Simulation summary

When a neutral Sn-on-Rh antisite (site 3 of 3) in La2Rh4CuSn3 (P-4m2) (30-atom cell, from the pure elements) is calculated with PET-OMAD-S (machine-learned potential) (remark: doubtful: it relaxed to a cell whose proportions differ from the given one's by over 8%), the E_f is 0.70 eV. We ran PET-OMat-S (machine-learned potential) on AuGa (P63/mmc, hexagonal) and found that its cell volume per atom is 19.5 Å3/atom. Measurements on AuGa (Pnma) find a volume of 17.14 Å³/atom (diffraction).